Relaxed structures from a DFT study of Nb on B's site in BAs (F-43m)

They can include metastable forms and reference structures, such as a clean host or a free molecule. Learned potentials proposed many of the starting structures, and made any amorphous part.

A periodic cell (As64B63Nb, charge -1, atomic moments summing to 0.6 μB), relaxed in r2SCAN with forces of up to 0.16 eV/Å left:
128
Lattice="-9.5689 0 9.5689 0 9.5689 9.5689 -9.5689 9.5689 0" pbc="T T T"
B -7.168 9.57 2.418
B -9.572 11.976 2.422
As -3.587 3.591 3.582
As -5.982 5.987 3.58
As -8.376 8.364 3.585
As -10.777 10.765 3.589
B -7.152 2.418 4.735
B -4.771 0.001 4.768
B -2.386 2.398 4.779
B -9.564 4.792 4.776
B -4.783 4.793 4.777
B -11.956 7.178 4.776
B -7.179 7.189 4.776
B -9.567 9.574 4.777
As -5.98 3.597 5.971
As -8.369 5.999 5.961
As -3.586 5.987 5.977
As -10.761 8.376 5.973
As -5.979 8.375 5.976
As -13.142 10.77 5.962
As -8.371 10.768 5.973
As -10.762 13.163 5.975
B -4.746 2.417 7.147
B -7.152 4.84 7.146
B -9.593 2.459 7.154
B -11.959 4.784 7.179
B -2.383 4.796 7.173
B -14.337 7.162 7.176
B -9.567 7.184 7.173
B -4.781 7.187 7.175
B -11.957 9.573 7.171
B -7.174 9.575 7.171
B -2.427 9.566 7.159
B -9.565 11.967 7.17
As -15.4 10.745 8.345
Nb -8.421 1.171 8.407
As -8.36 3.789 8.397
As -10.776 5.997 8.373
As -5.965 5.997 8.365
As -13.143 8.365 8.369
As -8.37 8.378 8.368
As -3.59 8.362 8.371
As -10.761 10.769 8.367
As -5.977 10.767 8.368
As -13.143 13.172 8.364
As -8.371 13.163 8.367
As -10.767 15.559 8.37
B -7.143 2.501 9.583
B -9.598 4.839 9.6
B -4.775 4.796 9.563
B -11.961 7.183 9.567
B -7.176 7.183 9.564
B -14.321 9.55 9.581
B -9.567 9.573 9.565
B -4.78 9.574 9.564
B -11.957 11.966 9.562
B -7.174 11.966 9.562
B -2.43 11.974 9.575
B -9.565 14.363 9.561
B -11.945 16.765 9.585
As -10.723 18.002 10.724
As -10.765 3.583 10.761
As -13.158 5.983 10.761
As -8.376 5.998 10.776
As -15.56 8.378 10.756
As -10.763 8.375 10.761
As -5.976 8.376 10.757
As -13.146 10.764 10.765
As -8.369 10.768 10.758
As -3.594 10.765 10.778
As -15.52 13.174 10.777
As -10.76 13.164 10.756
As -5.979 13.162 10.759
As -13.144 15.56 10.753
As -8.375 15.558 10.765
As -18.006 10.704 10.882
B -7.179 14.365 11.947
B -9.588 16.761 11.947
B -11.957 4.787 11.954
B -7.178 4.789 11.961
B -14.357 7.185 11.952
B -9.568 7.181 11.958
B -4.778 7.18 11.953
B -11.961 9.571 11.954
B -7.175 9.572 11.954
B -14.343 11.954 11.966
B -9.567 11.965 11.953
B -4.784 11.965 11.952
B -11.957 14.359 11.955
B -11.955 19.122 11.953
As -8.372 8.36 13.139
As -10.77 10.762 13.14
As -5.965 10.77 13.139
As -8.368 13.174 13.138
As -15.542 15.548 13.149
As -10.756 15.556 13.145
As -13.147 17.948 13.145
As -10.764 5.982 13.154
As -13.158 8.374 13.152
As -15.544 10.762 13.159
As -17.942 13.163 13.161
As -13.147 13.157 13.155
B -9.561 4.787 14.346
B -7.175 7.168 14.34
B -9.59 9.54 14.306
B -14.355 9.575 14.348
B -16.742 11.964 14.348
B -14.348 14.352 14.348
B -11.957 7.183 14.351
B -11.959 11.954 14.35
As -8.332 10.717 15.366
As -13.164 10.76 15.538
As -15.546 13.157 15.544
As -10.765 13.167 15.534
As -17.941 15.54 15.535
As -13.146 15.544 15.544
As -15.506 17.915 15.515
As -10.763 8.376 15.551
B -7.106 9.534 16.637
B -14.35 11.964 16.739
B -16.741 14.355 16.738
B -19.13 16.721 16.722
As -13.162 13.161 17.942
As -15.538 15.54 17.94
As -10.907 10.686 18.02
As -17.957 17.837 17.953
B -14.351 14.354 19.128
B -16.73 16.721 19.127

A periodic cell (As64B63Nb, charge +1, atomic moments summing to 0.6 μB), relaxed in r2SCAN with forces of up to 0.11 eV/Å left:
128
Lattice="-9.5689 0 9.5689 0 9.5689 9.5689 -9.5689 9.5689 0" pbc="T T T"
B -4.778 2.398 2.382
B -7.173 4.793 2.381
B -7.162 9.565 2.423
B -9.574 11.979 2.423
As -3.582 3.592 3.578
As -5.978 5.99 3.576
As -8.38 8.363 3.59
As -10.774 10.758 3.59
B -7.14 2.43 4.724
B -4.775 0.006 4.772
B -2.382 2.4 4.772
B -9.561 4.791 4.776
B -4.772 4.801 4.766
B -11.957 7.178 4.781
B -7.171 7.188 4.773
B -9.565 9.573 4.781
As -5.966 3.605 5.957
As -8.371 6.004 5.958
As -3.582 5.988 5.974
As -10.76 8.377 5.974
As -5.979 8.376 5.977
As -13.133 10.766 5.957
As -8.372 10.766 5.979
As -10.762 13.159 5.977
B -4.733 2.429 7.131
B -7.141 4.838 7.133
B -11.967 4.79 7.189
B -2.385 4.792 7.167
B -14.343 7.166 7.188
B -9.565 7.185 7.172
B -4.779 7.185 7.169
B -11.953 9.574 7.171
B -7.173 9.573 7.172
B -2.43 9.559 7.157
B -9.566 11.965 7.172
B -4.786 11.963 7.175
B -9.576 16.714 7.156
Nb -8.419 1.151 8.413
As -8.339 3.765 8.373
As -10.77 5.999 8.369
As -5.963 6.001 8.368
As -13.139 8.367 8.367
As -8.369 8.379 8.368
As -3.594 8.36 8.376
As -15.385 10.786 8.35
As -10.759 10.768 8.368
As -5.979 10.766 8.371
As -13.137 13.174 8.368
As -8.372 13.158 8.37
As -10.775 15.545 8.376
B -7.107 2.485 9.58
B -14.353 4.787 9.568
B -9.586 4.824 9.589
B -4.777 4.792 9.559
B -11.958 7.181 9.571
B -7.173 7.184 9.563
B -14.32 9.554 9.581
B -9.566 9.572 9.565
B -4.782 9.572 9.564
B -11.954 11.965 9.562
B -7.174 11.964 9.564
B -2.429 11.976 9.579
B -9.567 14.356 9.563
B -7.164 16.713 9.575
B -11.955 16.751 9.58
As -10.742 17.966 10.737
As -10.763 3.585 10.761
As -13.156 5.984 10.76
As -8.369 6 10.772
As -15.557 8.378 10.758
As -10.761 8.377 10.762
As -5.976 8.376 10.759
As -13.141 10.769 10.767
As -8.369 10.768 10.758
As -3.595 10.759 10.777
As -15.513 13.192 10.803
As -10.761 13.161 10.758
As -5.98 13.159 10.761
As -8.381 15.545 10.774
As -13.151 15.555 10.761
As -17.974 10.734 10.892
B -11.956 4.79 11.953
B -7.187 4.794 11.971
B -14.351 7.186 11.952
B -9.571 7.179 11.956
B -4.782 7.179 11.956
B -11.961 9.568 11.954
B -7.174 9.572 11.951
B -14.343 11.949 11.971
B -9.566 11.964 11.951
B -11.958 14.355 11.956
B -9.585 16.751 11.953
B -11.955 19.122 11.953
As -8.37 8.363 13.136
As -10.772 10.767 13.136
As -5.961 10.766 13.133
As -8.371 13.175 13.133
As -13.149 17.942 13.149
As -10.762 5.983 13.154
As -13.156 8.376 13.152
As -15.542 10.766 13.171
As -17.941 13.166 13.172
As -13.15 13.162 13.158
As -15.541 15.554 13.158
As -10.763 15.553 13.151
B -9.569 4.788 14.35
B -11.957 7.183 14.346
B -7.186 7.172 14.348
B -9.591 9.544 14.305
B -14.353 9.57 14.349
B -11.963 11.949 14.35
B -16.744 11.964 14.355
B -14.353 14.351 14.355
As -8.343 10.759 15.359
As -10.764 8.375 15.55
As -13.171 10.765 15.54
As -10.787 13.186 15.528
As -17.941 15.536 15.541
As -13.152 15.549 15.545
As -15.51 17.911 15.521
As -15.549 13.157 15.551
B -7.116 9.559 16.651
B -9.593 12.012 16.689
B -16.745 14.352 16.743
As -13.17 13.163 17.943
As -15.543 15.536 17.941
As -10.912 10.711 17.993
As -17.986 17.81 17.983

A periodic cell (As27B26Nb, charge +2), relaxed in r2SCAN with forces of up to 0.28 eV/Å left:
54
Lattice="-7.1767 0 7.1767 0 7.1767 7.1767 -7.1767 7.1767 0" pbc="T T T"
B -2.429 2.4 0.029
B -4.779 4.749 0.032
B -4.765 2.41 2.363
B -2.395 4.781 2.411
B -4.778 7.148 2.441
B -7.203 9.575 2.44
As -3.593 3.583 3.592
As -6.005 5.966 3.598
As -8.386 8.351 3.596
B -2.367 2.406 4.768
B -9.589 4.771 4.819
B -4.771 4.809 4.77
B -7.188 7.167 4.801
B -2.436 7.152 4.792
B -4.798 9.558 4.803
B -7.202 11.92 4.796
As -5.987 3.732 5.978
As -8.383 5.973 5.99
As -3.603 5.97 5.995
As -10.623 8.368 5.98
As -5.993 8.361 5.99
As -8.386 10.751 5.996
Nb -6.067 1.117 6.067
B -7.212 4.795 7.22
B -9.56 7.142 7.221
B -4.799 7.169 7.186
B -11.92 9.597 7.199
B -7.187 9.555 7.187
B -9.582 11.95 7.182
As -8.387 3.573 8.39
As -10.78 5.966 8.392
As -5.991 5.973 8.377
As -8.384 8.363 8.377
As -3.598 8.353 8.378
As -10.76 10.775 8.42
As -6.004 10.755 8.382
As -8.38 13.148 8.384
As -13.209 8.318 8.545
B -4.822 4.772 9.586
B -7.21 7.147 9.556
B -9.585 9.533 9.584
B -7.195 11.949 9.581
B -9.582 14.341 9.579
As -5.989 8.373 10.608
As -8.382 5.972 10.79
As -10.782 8.363 10.787
As -13.17 10.751 10.789
As -8.421 10.778 10.754
As -10.759 13.116 10.756
B -4.754 7.164 11.898
B -7.206 9.601 11.888
As -8.527 8.313 13.227
As -10.787 10.747 13.174
As -13.227 13.004 13.241

A periodic cell (As27B26Nb, charge +2), relaxed in HSE06:
54
Lattice="-7.1767 0 7.1767 0 7.1767 7.1767 -7.1767 7.1767 0" pbc="T T T"
B -4.82 4.822 0.007
Nb -0.519 0.532 0.595
B -4.762 2.381 2.383
B -7.123 4.694 2.443
B -2.379 4.761 2.384
B -4.692 7.117 2.448
As -3.572 3.572 3.564
As -5.967 5.965 3.581
As -8.337 8.342 3.59
B -7.13 2.422 4.711
B -2.425 7.123 4.712
B -4.82 0.014 4.819
B -2.379 2.382 4.755
B -9.56 4.783 4.781
B -4.768 4.765 4.768
B -0.008 4.823 4.82
B -7.15 7.151 4.784
B -4.781 9.563 4.783
As -10.732 8.354 5.95
As -8.35 10.734 5.949
As -5.972 3.587 5.955
As -8.361 5.97 5.964
As -3.59 5.968 5.954
As -5.969 8.361 5.965
B -4.702 2.442 7.104
B -2.439 4.704 7.104
B -7.154 4.781 7.155
B -9.549 7.167 7.167
B -4.779 7.155 7.155
B -7.165 9.549 7.167
As -8.348 3.594 8.336
As -10.735 5.96 8.348
As -3.594 8.352 8.335
As -5.96 10.737 8.348
As -5.971 5.973 8.352
As -8.358 8.359 8.353
As -10.758 10.762 8.371
As -12.802 8.531 8.531
As -8.527 12.81 8.521
B -4.786 4.79 9.564
B -7.165 7.167 9.551
B -14.324 9.578 9.574
B -9.548 9.55 9.558
B -9.574 14.333 9.569
As -8.353 5.961 10.732
As -5.962 8.357 10.732
As -10.746 8.368 10.767
As -8.365 10.748 10.764
As -13.144 10.801 10.793
As -10.797 13.149 10.792
As -8.498 8.492 12.858
As -10.794 10.797 13.14
As -13.27 13.278 13.255
B -9.584 9.583 14.319

A periodic cell (As27B26Nb, charge +1, net moment 1 μB), relaxed in HSE06:
54
Lattice="-7.1767 0 7.1767 0 7.1767 7.1767 -7.1767 7.1767 0" pbc="T T T"
B -2.398 4.777 2.407
B -4.778 7.166 2.434
B -7.187 9.573 2.433
As -3.599 3.576 3.586
As -6.007 5.974 3.583
As -8.38 8.346 3.581
B -2.366 2.397 4.76
B -9.59 4.769 4.822
B -4.778 4.808 4.763
B -7.19 7.164 4.799
B -2.436 7.152 4.804
B -4.8 9.556 4.81
B -7.203 11.921 4.809
Nb -6.035 1.143 6.039
As -5.964 3.728 5.994
As -8.385 5.971 5.992
As -3.608 5.963 5.992
As -10.624 8.391 5.998
As -5.999 8.357 5.99
As -8.394 10.746 5.993
B -7.207 4.789 7.217
B -9.565 7.146 7.22
B -4.804 7.163 7.189
B -11.893 9.628 7.206
B -7.193 9.55 7.19
B -2.428 9.563 7.202
B -9.586 11.945 7.188
B -4.793 11.927 7.205
As -8.363 13.159 8.332
As -8.386 3.564 8.385
As -10.789 5.967 8.387
As -5.996 5.969 8.383
As -8.39 8.36 8.383
As -3.599 8.35 8.377
As -10.751 10.784 8.432
As -6.005 10.752 8.381
As -13.181 8.346 8.5
B -4.776 9.576 9.537
B -7.219 7.139 9.559
B -9.58 9.54 9.601
B -11.995 11.955 9.602
B -7.202 11.957 9.568
B -9.571 14.331 9.564
As -5.997 8.366 10.602
As -8.39 5.965 10.796
As -10.778 8.359 10.796
As -13.175 10.754 10.798
As -8.405 10.783 10.761
As -10.754 13.131 10.762
B -4.777 7.16 11.899
B -7.216 9.575 11.893
As -10.788 10.746 13.181
As -8.514 8.28 13.255
As -13.266 13.02 13.276

A periodic cell (As27B26Nb, charge -2), relaxed in HSE06 with forces of up to 0.17 eV/Å left:
54
Lattice="-7.1767 0 7.1767 0 7.1767 7.1767 -7.1767 7.1767 0" pbc="T T T"
B -7.202 4.781 2.426
B -2.412 4.759 2.377
B -9.583 7.155 2.435
B -4.791 7.174 2.411
B -7.179 9.556 2.411
As -3.606 3.57 3.586
As -5.982 5.968 3.6
As -8.386 8.371 3.599
B -2.374 2.421 4.795
B -9.585 4.774 4.813
B -4.749 4.806 4.795
B -2.443 7.134 4.79
B -7.184 7.17 4.8
B -4.798 9.557 4.8
B -7.211 11.914 4.791
Nb -6.003 1.19 5.978
As -8.382 5.97 5.991
As -3.583 5.96 6
As -5.992 8.364 5.996
As -8.395 10.773 6
As -5.827 3.708 6.071
As -10.646 8.508 6.065
B -7.177 4.773 7.185
B -9.578 7.173 7.189
B -4.797 7.16 7.198
B -2.43 9.55 7.166
B -7.195 9.56 7.197
B -4.8 11.925 7.164
B -9.543 11.989 7.245
B -11.811 9.711 7.285
As -8.378 3.55 8.35
As -10.797 5.972 8.353
As -6.001 5.952 8.378
As -13.172 8.355 8.433
As -8.404 8.357 8.38
As -3.593 8.358 8.391
As -5.997 10.767 8.387
As -8.315 13.23 8.389
As -10.706 10.825 8.491
B -7.245 7.108 9.524
B -9.556 9.562 9.629
B -4.806 9.555 9.563
B -11.975 11.977 9.63
As -6.057 8.315 10.577
As -8.409 5.941 10.766
As -10.775 8.346 10.782
As -13.186 10.755 10.781
As -8.362 10.754 10.799
As -10.79 13.175 10.805
B -4.953 7.024 11.897
B -7.373 9.385 11.866
As -8.529 8.282 13.169
As -10.78 10.749 13.178
As -13.257 13.006 13.185

A periodic cell (As27B26Nb, charge +1, net moment 1 μB), relaxed in HSE06 with forces of up to 0.29 eV/Å left:
54
Lattice="-7.1767 0 7.1767 0 7.1767 7.1767 -7.1767 7.1767 0" pbc="T T T"
Nb -0.639 0.62 0.637
B -7.117 4.676 2.45
B -4.691 7.13 2.45
As -3.564 3.567 3.56
As -5.956 5.957 3.575
As -8.339 8.341 3.597
B -4.834 0.009 4.832
B -9.562 4.786 4.782
B -4.758 4.76 4.772
B -0.009 4.831 4.827
B -7.144 7.146 4.781
B -9.555 9.555 4.765
As -5.961 3.572 5.956
As -8.358 5.971 5.966
As -3.571 5.963 5.955
As -10.742 8.358 5.96
As -5.966 8.36 5.964
As -8.354 10.741 5.959
B -4.709 2.435 7.141
B -2.427 4.712 7.141
B -7.146 4.775 7.15
B -4.771 7.149 7.149
B -12.02 4.845 7.174
B -9.55 7.167 7.168
B -7.163 9.549 7.168
As -8.346 3.59 8.324
As -10.742 5.963 8.349
As -5.966 5.97 8.35
As -3.577 8.344 8.32
As -5.953 10.735 8.349
As -8.36 8.361 8.356
As -10.759 10.764 8.374
As -12.841 8.486 8.516
As -8.481 12.819 8.537
B -9.553 4.758 9.549
B -7.161 7.166 9.547
B -4.745 9.549 9.547
B -4.785 4.789 9.572
B -14.314 9.584 9.586
B -9.55 9.554 9.562
B -9.579 14.305 9.588
As -8.357 5.963 10.729
As -5.953 8.359 10.725
As -10.751 8.37 10.765
As -8.361 10.75 10.764
As -13.153 10.806 10.797
As -10.807 13.156 10.806
B -9.597 7.139 11.883
B -7.126 9.597 11.871
B -11.961 9.569 11.958
As -8.499 8.52 12.831
As -10.816 10.823 13.138
As -13.299 13.3 13.276
B -9.593 9.602 14.264

A periodic cell (As27B26Nb, charge -4), relaxed in HSE06 with forces of up to 0.24 eV/Å left:
54
Lattice="-7.1767 0 7.1767 0 7.1767 7.1767 -7.1767 7.1767 0" pbc="T T T"
B -2.412 4.771 2.395
B -4.8 7.184 2.427
B -7.174 9.556 2.427
As -3.612 3.567 3.594
As -5.989 5.965 3.586
As -8.392 8.367 3.587
B -9.579 4.773 4.813
B -4.777 4.802 4.799
B -7.191 7.166 4.801
B -2.434 7.163 4.806
B -9.557 9.577 4.799
B -4.8 9.557 4.808
B -7.197 11.917 4.805
Nb -6.002 1.172 5.962
As -5.92 3.702 6.01
As -8.389 5.968 6.009
As -3.588 5.955 5.991
As -10.661 8.437 6.002
As -5.996 8.361 6.003
As -8.401 10.765 5.989
B -7.182 4.779 7.204
B -9.58 7.181 7.198
B -4.795 7.156 7.197
B -2.422 9.548 7.178
B -7.2 9.561 7.197
B -4.804 11.93 7.176
B -9.552 11.977 7.228
B -11.902 9.646 7.308
As -8.304 13.232 8.313
As -8.378 3.552 8.375
As -10.806 5.982 8.371
As -5.998 5.956 8.392
As -8.398 8.355 8.391
As -3.586 8.36 8.387
As -10.727 10.796 8.415
As -5.995 10.77 8.388
As -13.135 8.406 8.483
B -7.216 7.138 9.551
B -9.571 9.563 9.617
B -4.798 9.553 9.553
B -11.962 11.956 9.614
B -7.221 11.967 9.583
B -9.564 14.314 9.584
As -6.02 8.33 10.623
As -8.395 5.961 10.782
As -10.776 8.345 10.784
As -8.359 10.748 10.793
As -13.187 10.757 10.782
As -10.777 13.173 10.791
B -4.913 7.001 11.893
B -7.333 9.463 11.912
As -8.506 8.301 13.183
As -10.774 10.754 13.187
As -13.226 13.018 13.169

A periodic cell (As27B26Nb, charge -3, net moment 1 μB), relaxed in HSE06 with forces of up to 0.15 eV/Å left:
54
Lattice="-7.1767 0 7.1767 0 7.1767 7.1767 -7.1767 7.1767 0" pbc="T T T"
B -2.413 4.762 2.386
B -4.794 7.185 2.419
B -7.173 9.561 2.422
As -3.613 3.565 3.591
As -5.987 5.968 3.59
As -8.387 8.369 3.591
B -9.581 4.775 4.815
B -4.765 4.805 4.8
B -2.442 7.142 4.801
B -7.187 7.168 4.8
B -9.552 9.588 4.799
B -4.799 9.557 4.807
B -7.205 11.916 4.803
Nb -6.015 1.183 5.951
As -8.383 5.969 6.001
As -3.587 5.952 5.997
As -5.995 8.361 6.001
As -10.661 8.482 6.042
As -8.401 10.771 5.998
As -5.852 3.698 6.063
B -7.175 4.773 7.194
B -9.581 7.179 7.193
B -4.797 7.155 7.197
B -2.426 9.547 7.17
B -7.199 9.56 7.198
B -4.803 11.93 7.169
B -9.547 11.985 7.246
B -11.842 9.687 7.31
As -8.303 13.238 8.339
As -8.377 3.549 8.36
As -10.802 5.978 8.361
As -6.001 5.951 8.385
As -8.403 8.355 8.386
As -3.588 8.356 8.388
As -5.999 10.771 8.386
As -13.144 8.396 8.454
As -10.708 10.814 8.463
B -7.231 7.119 9.534
B -9.56 9.566 9.629
B -4.804 9.553 9.552
B -11.965 11.968 9.627
B -7.214 11.967 9.588
B -9.57 14.32 9.594
As -6.044 8.321 10.592
As -8.403 5.949 10.774
As -10.773 8.345 10.787
As -13.186 10.759 10.787
As -8.357 10.754 10.796
As -10.781 13.178 10.798
B -4.936 7.008 11.893
B -7.38 9.389 11.86
As -8.52 8.285 13.173
As -10.777 10.753 13.184
As -13.242 13.016 13.177

A periodic cell (As27B26Nb, net moment 2 μB), relaxed in HSE06 with forces of up to 0.39 eV/Å left:
54
Lattice="-7.1767 0 7.1767 0 7.1767 7.1767 -7.1767 7.1767 0" pbc="T T T"
B -2.4 4.777 2.411
B -4.785 7.171 2.433
B -7.182 9.569 2.432
As -3.602 3.575 3.592
As -6.001 5.969 3.586
As -8.384 8.354 3.584
B -4.78 4.807 4.776
B -7.192 7.163 4.799
B -2.436 7.159 4.808
B -9.546 9.573 4.774
B -4.801 9.555 4.808
B -7.197 11.923 4.814
Nb -6.026 1.146 6.036
As -5.985 3.725 5.987
As -8.389 5.969 5.994
As -3.602 5.961 5.995
As -10.631 8.371 5.987
As -5.998 8.356 5.992
As -8.395 10.751 5.995
B -7.213 4.794 7.216
B -9.563 7.145 7.218
B -4.803 7.162 7.193
B -11.907 9.628 7.214
B -7.192 9.551 7.193
B -2.428 9.565 7.19
B -4.791 11.927 7.192
B -9.579 11.951 7.2
As -8.35 13.168 8.331
As -8.386 3.562 8.385
As -10.792 5.969 8.386
As -6 5.967 8.386
As -8.39 8.358 8.386
As -3.595 8.354 8.378
As -10.756 10.776 8.421
As -6 10.756 8.381
As -13.205 8.325 8.491
B -4.779 9.572 9.546
B -7.215 7.143 9.567
B -9.585 9.54 9.6
B -11.993 11.949 9.599
B -7.204 11.958 9.569
B -9.566 14.328 9.564
As -5.995 8.361 10.625
As -8.388 5.968 10.802
As -10.78 8.351 10.794
As -13.181 10.754 10.796
As -8.396 10.777 10.753
As -10.757 13.135 10.752
B -7.229 9.596 11.908
B -11.928 14.325 11.903
B -9.589 11.944 11.989
As -8.505 8.299 13.23
As -10.786 10.748 13.177
As -13.252 13.028 13.257

A periodic cell (As27B26Nb), relaxed in HSE06 with forces of up to 0.29 eV/Å left:
54
Lattice="-7.1767 0 7.1767 0 7.1767 7.1767 -7.1767 7.1767 0" pbc="T T T"
B -2.406 4.769 2.41
B -4.778 7.177 2.429
B -7.177 9.574 2.428
As -3.608 3.566 3.589
As -6.005 5.975 3.576
As -8.377 8.349 3.575
B -9.586 4.774 4.814
B -4.792 4.799 4.766
B -7.188 7.165 4.794
B -2.44 7.152 4.806
B -9.549 9.56 4.764
B -4.798 9.558 4.81
B -7.202 11.921 4.812
Nb -6.011 1.161 6.016
As -5.945 3.719 6.027
As -8.384 5.972 5.991
As -3.61 5.954 5.988
As -10.627 8.413 6.035
As -5.998 8.358 5.988
As -8.401 10.745 5.988
B -7.204 4.787 7.218
B -9.564 7.151 7.223
B -4.805 7.159 7.189
B -7.196 9.551 7.189
B -2.427 9.558 7.197
B -11.863 9.653 7.226
B -9.586 11.947 7.193
B -4.797 11.929 7.199
As -8.351 13.169 8.299
As -8.386 3.561 8.383
As -10.79 5.967 8.385
As -6 5.968 8.386
As -8.39 8.359 8.388
As -3.601 8.353 8.376
As -10.74 10.797 8.442
As -6 10.751 8.379
As -13.154 8.373 8.474
B -4.788 9.564 9.535
B -7.228 7.131 9.554
B -9.573 9.549 9.609
B -11.987 11.963 9.61
B -7.203 11.961 9.559
B -9.564 14.329 9.555
As -6.015 8.354 10.583
As -8.397 5.959 10.796
As -10.773 8.361 10.796
As -13.172 10.761 10.799
As -8.389 10.782 10.769
As -10.755 13.147 10.769
B -4.821 7.159 11.886
B -7.228 9.523 11.881
As -10.783 10.752 13.175
As -8.518 8.249 13.28
As -13.303 13.018 13.309

A periodic cell (As27B26Nb, charge -2, net moment 2 μB), relaxed in HSE06 with forces of up to 0.17 eV/Å left:
54
Lattice="-7.1767 0 7.1767 0 7.1767 7.1767 -7.1767 7.1767 0" pbc="T T T"
B -4.762 2.417 2.403
B -7.177 4.787 2.432
B -9.561 7.173 2.427
As -3.558 3.617 3.596
As -5.97 5.999 3.584
As -8.355 8.385 3.584
B -7.161 2.43 4.806
B -9.557 4.798 4.809
B -4.798 4.788 4.787
B -11.907 7.207 4.798
B -7.165 7.19 4.802
B -9.562 9.558 4.79
B -4.775 9.585 4.817
As -5.958 3.594 5.992
As -8.359 5.997 5.997
As -3.698 5.952 6.021
Nb -1.143 6.002 5.993
As -10.754 8.405 5.992
As -5.969 8.387 6.004
As -8.433 10.641 6.058
B -9.554 2.423 7.179
B -11.929 4.806 7.179
B -7.158 4.799 7.194
B -9.554 7.199 7.195
B -4.782 7.194 7.216
B -11.973 9.56 7.222
B -7.158 9.569 7.22
B -9.652 11.871 7.289
As -13.217 8.315 8.307
As -8.353 3.588 8.381
As -10.765 6.002 8.382
As -5.959 5.998 8.391
As -8.355 8.396 8.392
As -3.553 8.383 8.379
As -10.816 10.732 8.427
As -5.968 10.803 8.377
As -8.392 13.126 8.475
B -9.555 4.799 9.542
B -11.969 7.217 9.571
B -7.129 7.23 9.55
B -14.314 9.564 9.573
B -9.562 9.576 9.611
B -11.964 11.97 9.618
As -8.337 6.029 10.602
As -10.773 8.374 10.776
As -5.952 8.401 10.786
As -13.166 10.766 10.781
As -8.351 10.773 10.79
As -10.755 13.182 10.787
B -7.033 4.897 11.877
B -9.522 7.271 11.892
As -8.309 8.492 13.198
As -10.753 10.78 13.183
As -13.009 13.244 13.19

A periodic cell (As27B26Nb, charge -2), relaxed in HSE06 with forces of up to 0.15 eV/Å left:
54
Lattice="-7.1767 0 7.1767 0 7.1767 7.1767 -7.1767 7.1767 0" pbc="T T T"
B -4.766 2.421 2.38
B -7.177 4.801 2.412
B -9.559 7.178 2.412
B -4.772 7.202 2.433
B -7.151 9.575 2.425
As -3.57 3.612 3.588
As -5.97 5.986 3.598
As -8.371 8.387 3.598
B -7.147 2.441 4.793
B -2.426 2.369 4.792
B -9.557 4.8 4.801
B -4.809 4.758 4.792
B -11.912 7.219 4.792
B -7.17 7.187 4.802
B -4.768 9.583 4.814
As -5.959 3.58 6.001
As -8.361 5.993 5.999
Nb -1.173 5.991 5.977
As -10.773 8.397 6.002
As -5.972 8.387 5.993
As -3.715 5.852 6.058
As -8.524 10.644 6.066
B -9.553 2.429 7.168
B -11.925 4.806 7.169
B -7.159 4.795 7.197
B -9.558 7.196 7.198
B -4.778 7.181 7.194
B -11.989 9.543 7.247
B -7.18 9.583 7.189
B -9.723 11.821 7.269
As -8.357 3.589 8.387
As -10.762 5.999 8.391
As -5.954 5.999 8.381
As -13.22 8.299 8.386
As -8.353 8.403 8.379
As -3.557 8.383 8.356
As -5.978 10.805 8.352
As -8.344 13.189 8.432
As -10.821 10.712 8.485
B -7.113 7.245 9.527
B -9.547 4.801 9.56
B -9.558 9.557 9.629
B -11.973 11.969 9.628
As -8.298 6.038 10.583
As -10.742 8.357 10.807
As -5.947 8.413 10.767
As -13.169 10.778 10.8
As -8.348 10.778 10.783
As -10.756 13.186 10.784
B -6.984 4.971 11.86
B -9.406 7.326 11.893
As -8.271 8.522 13.193
As -10.75 10.781 13.18
As -13.006 13.248 13.172

A periodic cell (As27B26Nb, charge -1, net moment 3 μB), relaxed in HSE06 with forces of up to 0.17 eV/Å left:
54
Lattice="-7.1767 0 7.1767 0 7.1767 7.1767 -7.1767 7.1767 0" pbc="T T T"
B -2.406 4.771 2.411
B -4.785 7.167 2.442
B -7.187 9.568 2.441
As -3.611 3.569 3.598
As -6.005 5.968 3.585
As -8.388 8.35 3.585
B -4.789 4.802 4.783
B -7.192 7.164 4.803
B -2.439 7.157 4.803
B -9.554 9.567 4.782
B -4.8 9.556 4.809
B -7.196 11.915 4.802
Nb -6.037 1.142 6.047
As -5.997 3.708 5.985
As -8.39 5.967 5.997
As -3.6 5.959 5.995
As -10.651 8.36 5.985
As -5.998 8.358 5.996
As -8.396 10.756 5.995
B -7.209 4.79 7.218
B -9.566 7.147 7.218
B -4.802 7.161 7.194
B -7.195 9.555 7.194
B -2.432 9.563 7.193
B -4.789 11.921 7.191
B -9.567 11.966 7.214
B -11.909 9.621 7.275
As -8.325 13.212 8.3
As -8.387 3.557 8.387
As -10.796 5.967 8.387
As -5.999 5.966 8.389
As -8.391 8.358 8.388
As -3.594 8.352 8.384
As -10.739 10.792 8.402
As -6.005 10.763 8.383
As -13.142 8.387 8.516
B -7.215 7.142 9.57
B -9.585 9.551 9.596
B -4.791 9.565 9.553
B -11.981 11.947 9.595
B -7.22 11.974 9.561
B -9.561 14.314 9.563
As -6.003 8.355 10.649
As -8.393 10.781 10.746
As -10.751 13.141 10.747
As -8.393 5.962 10.796
As -10.777 8.351 10.789
As -13.181 10.753 10.788
B -7.282 9.595 11.916
B -11.939 14.251 11.917
B -9.587 11.945 11.985
As -8.514 8.335 13.185
As -10.78 10.749 13.18
As -13.188 13.015 13.179
